Calculated properties

With PBE+D3, we obtain for the (11-20) Ga2AlP3 surface [P3m1] (slab thickness = 5.8 Å) a theoretical electronic band gap of 0.44 eV. Calculations on the (10-10) hcp silver surface (slab thickness = 9.9 Å) with revPBE (remark: doubtful: it includes the strain energy of another functional's geometry) yield a surface energy σ of 0.60 J m⁻². Experiment gives Ag (Fm-3m) a mean surface energy of 1.14 J/m². With PBEsol, we obtain for a neutral phosphorus vacancy defect (VP) (4-fold site) in InBP2 [P3m1] (cell size N_atoms = 36) a density of states within about 0.4 eV of the Fermi energy of 0.164 states/eV per atom. With PBE+D3(BJ), we obtain for HfZrS2Se2 [Cm] a mean layer spacing of 5.904 Å. With PBEsol, we obtain for the (100) surface of Cu2GeTe3 [Imm2] (8.5 Å film) a theoretical electronic band gap of 0.00 eV. Calculations on the (0 1 0) Ge5STe4 surface [Cm] (slab thickness = 6.1 Å) with LDA yield a VBM depth below vacuum of 4.92 eV. Calculations on the (1 1 0) zinc-blende gallium phosphide surface (slab thickness = 15.4 Å) with MS2 yield a conduction band minimum below the vacuum level of 4.25 eV. In experiments on it, the electron affinity is 3.74 eV ((110) face, photoemission ionisation energy less the band gap). With PBE+rVV10L, we obtain for the (0 0 1) bcc iron surface (slab thickness = 21.3 Å) a density of states within about 0.2 eV of the Fermi energy of 1.084 states/eV per atom, a spin polarization near EF of 14.93 % and a largest on-site spin moment of 2.954 μB.